Computed values

optB86b-vdW run on alpha-Fe2O3 (R-3c) finished: lattice constant a = 4.970 Å, lattice parameter c = 13.730 Å [experimental value: a = 5.034, c = 13.749 Å (hematite (alpha))]
DD-RSH-CAM with spin-orbit coupling run on Zn2PN3 (Cmc21), on the r2SCAN structure finished: calculated minimum direct band gap = 5.66 eV
optB88-vdW run on B2 NiAl finished: volume per atom = 12.0 Å3/atom [experimental value: volume = 11.96 Å³/atom (diffraction)]
r2SCANh run on tetragonal CaWO4 (remark: without LO-TO splitting) finished: maximum zone-center phonon frequency (no LO-TO splitting) = 943 cm-1 [experimental value: highest zone-centre phonon = 912 cm⁻¹ (scheelite, quoted from earlier observation)]